Simulation summary

| Compound | Symmetry | Case | Theory | Remark | Result | observed |
|---|---|---|---|---|---|---|
| CaPtGe2 | R-3m | on the lattice of BaPtGe2 | PBEsol | - | density of states within about 0.2 eV of the Fermi energy 0.315 states/eV per atom; average vF 7.198 10⁵ m/s | - |
| monoclinic MoN12WZr6 | Cm, no. 8 | uniaxial strain ∥ [010]: +1.5%, transverse dimensions constant | PBEsol | - | calculated min. direct gap 1.651 eV | - |
| tetragonal O4V2Zn | I41/amd, no. 141 | under biaxial strain of +3% in the (100) plane | MACE-MPA-0 (machine-learned potential) | - | V/N 11.6 Å^3/atom | unstrained O4V2Zn (Fd-3m): volume 10.62 Å³/atom (diffraction) |
| tetragonal HgMg2Te5Zn2 | I-4m2, no. 119 | - | r2SCAN0 | - | calculated min. direct gap 2.813 eV | - |
| tetragonal AlOs8 | I4/mmm, no. 139 | - | PBEsol | - | heat of formation 0.53 eV per atom | - |
| tetragonal BaO3Ti | I4/m, no. 87 | - | PBEsol | - | V/N 15.1 Å^3/atom | BaO3Ti (R3m): volume 12.84 Å³/atom (diffraction) |
| tetragonal CuRu8 | I4/mmm, no. 139 | - | HSE12 | - | V/N 13.1 Å^3/atom | - |
| tetragonal GaN6Sc5 | P4/mmm, no. 123 | using the Sc5InN6 cell parameters | r2SCAN | - | mean nearest-neighbour (NN) spacing 2.226 angstrom; average of the 6 shortest interatomic distances from the Ga site 2.241 angstrom | - |
| monoclinic Ge3Nb2Zr2 | C2/m, no. 12 | under biaxial strain of +0.75% in the (001) plane | HISS+SOC | - | density of states within about 0.2 eV of the Fermi energy 0.323 states/eV per atom | - |
| orthorhombic Si3Ti2V | Amm2, no. 38 | - | r2SCAN | - | maximum distance from V to its first-shell neighbors 2.831 angstrom | - |
| orthorhombic Ca2CoRuSn4 | Amm2, no. 38 | under biaxial strain of +1% in the (001) plane | HISS+SOC | doubtful: the cells may be in different spin or electronic states, so their differences needn't come from the stated change | density of states within about 0.2 eV of the Fermi energy 0.444 states/eV per atom | - |
| tetragonal B2GaInN4 | I-42m, no. 121 | - | PBEsol | - | V/N 9.1 Å^3/atom | - |
| tetragonal AuGe3Sr | I4mm, no. 107 | - | PBEsol | without LO-TO splitting | highest phonon wavenumber at q = 0 (without LO–TO splitting) 220 cm-1 | - |
| rhombohedral Al2CuTi2 | R3m, no. 160 | - | r2SCAN | - | unit cell dimension a 2.876 angstrom; c-axis lattice parameter 32.95 angstrom; crystal density 4.503 g/cc; mean nearest-neighbour (NN) spacing 2.698 angstrom; shortest Al nearest-neighbour distance 2.574 angstrom; maximum distance from Al to its first-shell neighbors 2.876 angstrom | - |
| Cs3H2F | P-3m1 | - | PBEsol+D3 | - | V/N 28.2 Å^3/atom | - |
| hexagonal S9Sb2Si3 | P63/m, no. 176 | - | GLLB-SC | - | hole eff. mass (directional harmonic avg.) 3.077 mₑ | - |